Computed values

- ZnIn2Se4 (I-4), neutral In-on-Zn antisite, 35-atom cell: PBEsol average outward movement of the atoms coordinating the defect site 0.165 Å, maximum atomic displacement in the host lattice 0.166 Å
- 1T-hafnium disulfide: PET-MAD-S 1.6 (machine-learned potential) (remark: doubtful: it includes the strain energy of another functional's geometry) formation energy from the elements -1.8 eV/atom
- geikielite (magnesium titanate), Sb(Ti) defect, substitution level 1/8: PBE computed maximum gap around the Fermi energy 2.836 eV, computed occupied-unoccupied gap 0.139 eV; vs experimental value: undoped MgTiO3 (R-3): band gap 3.7 eV (298 K)
- Sn3SiO8 (Cmmm), N substituting for O (next to 1 Si and 2 Sn), 1 in 16: PBEsol net spin magnetization integrated over the cell 1 Bohr magnetons, largest atomic spin magnetic moment 0.597 Bohr magnetons
- Ni2B (dinickel boride) (#140), (101) surface plane, d_slab = 8.0 Å: PBE (remark: doubtful: it includes the strain energy of another functional's geometry) surface energy 2.2 J m⁻²
- TiMoS2Se2 (#187), Mo(Ti)^{×} defect, simulation box of 24 atoms: PBE+D3(BJ) density of states within about 0.4 eV of the Fermi energy 0.433 states/eV per atom
- MoRu (#187), (11-20) surface plane, d_slab = 8.2 Å: PBE E_vac − E_F 4.2 eV
- Sr2HfTiO6 (P4/mmm): PBEsol V/N 13 Å³/atom
- CdI2-type hafnium diselenide, two-dimensional structure, 1-layer: PBE+D3(BJ) cleavage energy E_cl 0.4 J m⁻²
- BaFe2PAs (#107), (100) surface plane, d_slab = 3.9 Å: PBE (remark: doubtful: the gap is so narrow that the bands may be crossed or inverted) computed E_gap 0.0 eV
- 1H-CaAlSi (#187), (11-20) surface plane, d_slab = 10.5 Å: r2SCAN (remark: doubtful: it includes the strain energy of another functional's geometry) surface energy 1.1 J m⁻²
- ZnPb (#221), Mg(Zn) defect, substitution level 1/16: AM05 density of states within about 0.4 eV of the Fermi energy 0.459 states/eV per atom
- ordered Hf0.25Ti0.75 (#123), (110) surface plane, d_slab = 10.6 Å: PBEsol density of states within about 0.2 eV of the Fermi energy 1.944 states/eV per atom
- CdInAlO4 (#160), (11-20) surface plane, d_slab = 5.0 Å: HSE06 computed lowest direct bandgap 2.264 eV
- V2MnCo (#123): MACE-MPA-0 (machine-learned potential) V/N 12 Å³/atom
- WSSe (#8), two-dimensional structure, 3-layer slab: HSE06@PBE computed lowest direct bandgap 1.927 eV; vs experimental value: WSSe (alloy, P63/mmc): optical gap 1.77 eV (1 layer, micro-photoluminescence peak)